Simulation summary

[r2SCAN] Lu2O2Se (P-3m1): formation energy per atom = -3.36 eV per atom
[MS0] MgCdBe4Te6 (P3m1) (remark: doubtful: it includes the strain energy of another functional's geometry): formation energy per atom = -0.48 eV per atom
[PBEsol] orthorhombic NbPt2 (No. 71), +1.6% (001) biaxial strain: lowest zone-center optical phonon frequency (negative if imaginary) = 99.08 1/cm
[HSE06] Y2Ni2Al (Immm), on the lattice of Er2Ni2Al: theoretical band gap = 0.00 eV
[r2SCANh+SOC] NaGeP (R3m): theoretical band gap = 1.31 eV
[PBEsol on HSE06 bands+SOC] orthorhombic B2NP (No. 26) (remark: doubtful): μe,⊥(300 K) along the strain-plane normal = 722.0 cm² V⁻¹ s⁻¹, isotropically averaged hole mobility (T = 300 K) = 892.0 cm² V⁻¹ s⁻¹, μh (strain-plane average, 300 K) = 391.7 cm² V⁻¹ s⁻¹
[PET-MAD-S 1.6 (machine-learned potential)] tetragonal AlPt2SrTi (No. 119): formation energy per atom = -1.00 eV per atom
[PBEsol] hexagonal HfN6Zr5 (No. 187): ρ(300 K) = 15.1 uOhm cm
[PBEsol] tetragonal AgAl2AsSe2 (No. 119): elastic Debye temperature θD = 257.7 K
[PBEsol+D3(BJ)] rhombohedral CuSr (No. 166), -2% strain applied along the [0001] axis: electronic density of states near the Fermi level (within about 0.2 eV) = 0.564 states/eV per atom, average Fermi velocity = 4.839 10⁵ m/s
[vdW-DF-C09] cubic MoRuW2 (No. 225), in the unit cell of Nb2MoRu: electronic density of states near the Fermi level (within about 0.2 eV) = 1.212 states/eV per atom, average Fermi velocity = 3.581 10⁵ m/s
[Stillinger-Weber (force field)] monoclinic Cd2HgSTe2 (No. 8): K0 = 47 GPa
[r2SCAN-L] tetragonal LuN3Zr2 (No. 139): electronic density of states near the Fermi level (within about 0.2 eV) = 0.269 states/eV per atom
[HISS] tetragonal GaLiSe4Si (No. 82): theoretical band gap = 4.14 eV
[r2SCAN] monoclinic AlCZr2 (No. 12): atomic volume = 17.3 A^3/atom
[TASK] Hf3PbO8 (Immm), -1% biaxial strain in the (001) plane: theoretical band gap = 2.58 eV
[TASK] tetragonal silicon ditelluride (No. 122): theoretical band gap = 2.01 eV
[N12] rhombohedral Al3Nb2Ru (No. 166): formation energy per atom = -0.47 eV per atom
[HSE06] rhombohedral KLi2Sb (No. 166): theoretical minimum direct band gap = 1.171 eV
[LDA] rhombohedral Pt3VY2 (No. 166): theoretical band gap = 0.00 eV
[PBEsol] Cu2GaAlSe2S2 (P1): K0 = 80 GPa
[BEEF-vdW] Sn3PbSi2 (Imm2), +3.6% biaxial strain in the (100) plane, other dimensions held: electronic density of states near the Fermi level (within about 0.2 eV) = 0.199 states/eV per atom, energy difference ΔE with respect to the unstrained lattice = 20.50 meV per atom, average in-plane normal stress (+ tensile, − compressive) = 2.538 GPa
[vdW-DF3-opt1] cubic AlCu2Ir (No. 216): formation energy per atom = -0.31 eV per atom
[revTPSS] AlPbP (R3m) (remark: doubtful: it includes the strain energy of another functional's geometry): formation energy per atom = -0.15 eV per atom
[PBEsol] open-framework silicon (Si24), (010)-plane biaxial strain: +1%, cell clamped out of plane (remark: without LO-TO splitting): ω_max(Γ) = 515 1/cm; vs measured: unstrained Si (diamond cubic, Fd-3m): highest zone-centre phonon 520.4 cm⁻¹ (Raman spectroscopy)
[HSE12s] NbMoRh2Al4 (P-4m2): electronic density of states near the Fermi level (within about 0.2 eV) = 0.470 states/eV per atom
[rVV10] tetragonal sodium aluminate (No. 122): theoretical band gap = 3.85 eV
[PBEsol+DMFT] hexagonal chromium nitride (No. 187): largest paramagnetic-state d-shell local moment at long times = 0.268 Bohr magnetons, largest instantaneous d-shell magnetic moment = 1.900 Bohr magnetons, mass enhancement m*/m = 1.312
[PET-OMAD-S (machine-learned potential)] trigonal Al5As3InP3 (No. 156): atomic volume = 22.4 A^3/atom
[r2SCAN] monoclinic RbS4Sb2Tl (No. 5): effective mass of electrons = 0.65 m0
[HISS] La6Zn4AlSi (I4/mmm): theoretical band gap = 0.00 eV
[r2SCAN-L] hexagonal AgCu6Ge (No. 187) (remark: doubtful: it includes the strain energy of another functional's geometry): formation energy per atom = 0.07 eV per atom